Calculated properties

InBr [Cmcm], sheet, 3 layers
functional: HSE06@PBE
ionization energy: 4.76 eV

silver palladium manganese arsenide AgPdMn2As2 [P-4m2, tetragonal], (001) facet, 13.0 Å film
functional: PBEsol
remark: not the ground state
electronic DOS in a window of about ±0.2 eV centered on the Fermi energy: 0.438 states/eV per atom
electron spin polarization in an energy window around E_F: 6.75 %
maximum atom-resolved spin moment: 3.924 Bohr magnetons

potassium lanthanum hafnium oxide KLaHf2O6 [I-42m, tetragonal], (100) facet, 11.4 Å film
functional: r²SCAN+D3(BJ)
calculated energy band gap: 4.30 eV

ZnSe [I-4m2], neutral Se vacancy, under -1% of biaxial strain in the (001) plane, 32-atom cell, Se-rich
functional: SevenNet-0 (machine-learned potential)
formation energy E_f: 3.56 eV

indium gallium selenide InGaSe2 [P63mc, hexagonal], 2D sheet, 3 layers
functional: PBE+D3(BJ)
mean nearest-neighbour distance: 2.570 Å
thickness d from the bottommost to the topmost atom: 21.50 Å
mean interlayer distance: 8.191 Å

tantalum tungsten silicide TaWSi4 [Cmmm, orthorhombic], neutral Ta-on-W antisite, 36-atom cell
functional: PBEsol
electronic DOS in a window of about ±0.4 eV centered on the Fermi energy: 0.243 states/eV per atom

(010)-oriented TaNbAsP surface [Imm2, orthorhombic], 5.1 Å film
functional: revPBE
electronic DOS in a window of about ±0.2 eV centered on the Fermi energy: 0.922 states/eV per atom

scandium indium nitride ScInN2 [R-3m, rhombohedral], (10-10) facet, 4.7 Å film
functional: PBEsol
E_vac − E_F: 3.65 eV

magnesium zinc oxide Mg2Zn3O5 [R-3m, rhombohedral], substitutional Y on the Mg site, 1 in 8
functional: r2SCAN
calculated width of the largest electronic gap close to E_F: 2.515 eV
calculated E_LUMO − E_HOMO: 0.000 eV
measured: Zn0.6Mg0.4O (alloy, wurtzite, P63mc): optical gap 4.35 eV (film, 298 K, direct-gap plot, excitonic edge, barrier layer, optical transmittance)

CsBiF6 (caesium hexafluorobismuthate), film, in (11-20) orientation,, about 8 Å thick, with Cl for the outermost F
functional: WC
ionization energy: 8.10 eV

Pt4Se5Te3 [P3m1, trigonal], substitutional Bi on the Te site (site 1 of 3), 1 in 9
functional: PBE+D3(BJ)
a-axis length: 3.890 Å
lattice constant c: 19.58 Å
doped-site bond distance d_avg, averaged over the 3 nearest neighbours: 2.737 Å
per-atom volume change ΔV/V_0: 0.512 %

K2WCl6 [Fm-3m], Rb substituting for K, 1 in 8
functional: PBE
remark: doubtful
electronic DOS in a window of about ±0.4 eV centered on the Fermi energy: 0.778 states/eV per atom

titanium vanadium oxide TiVO4 [P21, monoclinic]
functional: PBEsol
ΔH_f: -2.77 eV per atom

barium platinum antimonide BaPtSb [P-6m2, hexagonal], substitutional P on the Sb site, 1 in 8
functional: r2SCAN
electronic DOS in a window of about ±0.4 eV centered on the Fermi energy: 0.586 states/eV per atom

tantalum vanadium carbide Ta2VC3 [Immm, orthorhombic]
functional: PBE
electronic DOS in a window of about ±0.2 eV centered on the Fermi energy: 0.416 states/eV per atom

low cristobalite (silicon(IV) oxide), (001) facet, 5.3 Å film
functional: LDA
ionization energy: 8.29 eV
measured: SiO2 (amorphous): ionisation energy 9.4 eV

SnGeBiSb3Te8 [Pm, monoclinic]
functional: MACE-MPA-0 (machine-learned potential)
V/N: 31.7 Å³/atom

AlIn7P3As2Sb3 [Pm, monoclinic]
functional: r2SCAN
ΔH_f: -0.31 eV per atom

CsI3 (caesium triiodide) [Pnma, orthorhombic]
functional: PBE
ΔH_f: -1.00 eV per atom
measured: formation enthalpy -361 kJ/mol, or -0.935 eV/atom (orthorhombic)

Si3CGe2 [P3m1, trigonal], neutral vacant Si site (next to 1 C), 24-atom cell, from the pure elements
functional: PBEsol
formation energy E_f: 1.64 eV

CdIn2Se4 (cadmium indium selenide) [I-42m, tetragonal], (101) facet, 10.4 Å film
functional: PBEsol
surface energy per unit area: 0.49 J/m²

IrO2 (iridium(IV) oxide) [P42/mnm, tetragonal], (100) facet, 6.8 Å film
functional: PBE
mean nearest-neighbour distance: 1.962 Å
slab thickness d between the centres of the outermost atoms: 6.558 Å
minimum interatomic distance: 1.959 Å

C40 TaSi2 [P6222], (0001) surface, 10.9 Å film
functional: LDA
surface energy per unit area: 2.70 J/m²

Rh2O3(II)-type diindium trioxide
functional: r2SCAN
a-axis length: 7.974 Å
unit-cell parameter b: 5.516 Å
lattice constant c: 5.611 Å
measured: a = 7.929, b = 5.482, c = 5.59 Å (powder, on the paper's own axes)